Calculated properties

When SrMgHfTiO6 (F-43m, no. 216) is calculated with AM05, the heat of formation is -2.99 eV atom⁻¹.
When Ga4Te2SeS (P3m1) (-2.4% biaxial strain in the (0001) plane) is calculated with PBEsol0, the calculated smallest direct gap is 1.638 eV.
When the titanium tungsten nitride TiWN (P3m1, no. 156) is calculated with PET-OMat-S (machine-learned potential), the mean atomic volume is 12.3 Å³ per atom.
When CoTiF6 (Fm-3m) (on the lattice of CoZrF6) is calculated with r2SCAN+rVV10, the spin polarisation near the Fermi level is -100 % and the largest atomic spin magnetic moment is 2.696 μ_B.
We ran DFT-PBE on carborundum (P-6m2, no. 187) and found that its mean atomic volume is 9.1 Å³ per atom. Measurements on SiC (24-layer polytype, R3m) find a volume of 10.37 Å³/atom (diffraction).
When the zirconium hafnium oxide Zr2HfO6 (P-3m1, no. 164) is calculated with MACE-MPA-0 (machine-learned potential), the lowest q = 0 optical phonon frequency ν_opt (minus sign if imaginary) is 83.77 cm⁻¹.
We ran DFT-PBEsol on intermetallic Li2MgMnPd4 (R-3m, no. 166) (-2.4% equibiaxial strain in (0001)) and found that its average DOS within approximately ±0.2 eV of the Fermi level is 0.247 states/eV per atom, its spin polarisation near the Fermi level is -3.10 %, its largest atomic spin magnetic moment is 3.778 μ_B, its energy relative to the unstrained structure is 12.00 meV/atom and its avg. in-plane stress (+ = tension) is -5.702 GPa.
We ran SCAN on InAl5P2As4 (Pmm2, no. 25) and found that its electron effective mass is 0.31 m_e.
We ran DFT-PBEsol on CaMgGe2Si2 (R3m) (-1.5% uniaxial strain along [1-100]) and found that its mean atomic volume is 20.8 Å³ per atom.
We ran DFT (LDA) on a 2D slab of molybdenum(IV) telluride and found that its directionally averaged hole effective mass (harmonic mean) is 0.678 m_e.
When beta-Mg3As2 (P-3m1) is calculated with WC, the calculated smallest direct gap is 0.908 eV. In experiments on Mg3As2 (cubic, Ia-3), the band gap is 2.6 eV.
When beta-nickel diarsenate is calculated with PBE+U, the heat of formation is -1.54 eV atom⁻¹.
When In5Ga3P3Sb5 (Pm, no. 6) (-1.2% equibiaxial strain in (100)) is calculated with DFT-r2SCAN, the energy relative to the unstrained structure is 2.630 meV/atom and the avg. in-plane stress (+ = tension) is -1.185 GPa.
When the tantalum vanadium carbide Ta2VC3 (I4/mmm, no. 139) (+1.5% (001) biaxial strain, out-of-plane dimension fixed) is calculated with PET-OMat-S (machine-learned potential), the energy relative to the unstrained structure is 11.12 meV/atom and the avg. in-plane stress (+ = tension) is 10.63 GPa.
We ran GFN1-xTB (tight binding) on the niobium tungsten sulfide NbW3S8 (P-6m2, no. 187) (under uniaxial strain of +2% in the [0001] direction) and found that its average DOS within approximately ±0.4 eV of the Fermi level is 0.267 states/eV per atom, its energy relative to the unstrained structure is 1.562 meV/atom and its axial stress under uniaxial loading (tensile positive) is 1.402 GPa.
When ordered Zr0.5Hf0.5O2 (P-4m2, no. 115) (+2% equibiaxial strain in (001)) is calculated with DFT-PBE, the lowest q = 0 optical phonon frequency ν_opt (minus sign if imaginary) is -51.94 cm⁻¹.
When tetragonal indium(II) telluride (I4/mcm, no. 140) (shear strain of +4.5% between the [001] and [100] directions) is calculated with DFT-PBE, the energy relative to the unstrained structure is 2.449 meV/atom and the σ_shear is 0.521 GPa.
When nickel (Fm-3m, no. 225) is calculated with DFT-r2SCAN, the elastic modulus C12 is 181.8 GPa, the elastic modulus C44 is 146.3 GPa and the largest atomic spin magnetic moment is 0.721 μ_B. As measured, Ni (Fm-3m) has a C12 of 154.9 GPa (fcc, 298 K), a C44 of 118.5 GPa (298 K) and an ordered moment of 0.62 μB (for Ni, neutron scattering).
We ran DFT-PBE on scandium(III) nitride (P63/mmc, no. 194) (relaxed from P-3m1) and found that its v_t (polycrystal) is 4.984 km/s and its elastic-constant Debye temperature T_D is 729.2 K. In experiments on ScN (Fm-3m), the Debye temperature is 721 K.
When the potassium lanthanum silicide KLaSi4 (Pmmm, no. 47) is calculated with PET-MAD-S 1.6 (machine-learned potential), the heat of formation is -0.30 eV atom⁻¹.
We ran DFT-PBE on the lanthanum nickel tin hydride LaNiSnH2 (P63/mmc, no. 194) (under uniaxial strain of -3% in the [0001] direction) and found that its average DOS within approximately ±0.2 eV of the Fermi level is 0.364 states/eV per atom, its energy relative to the unstrained structure is 3.814 meV/atom and its axial stress under uniaxial loading (tensile positive) is -2.961 GPa.
When the hafnium niobium molybdenum carbide Hf2Nb2Mo2C5 (Cm, no. 8) (+1.6% (001) biaxial strain, out-of-plane dimension fixed) is calculated with PET-MAD-S 1.6 (machine-learned potential), the energy relative to the unstrained structure is 9.415 meV/atom and the avg. in-plane stress (+ = tension) is 7.446 GPa.
When MnFe (P4/mmm) (+0.8% uniaxial strain along [001]) is calculated with MEAM (force field), the energy relative to the unstrained structure is 0.179 meV/atom and the axial stress under uniaxial loading (tensile positive) is 0.606 GPa.
When Sr2SbVO6 (P4/mmm, no. 123) is calculated with PBE+U, the magnetization M is 0.19 μB per atom.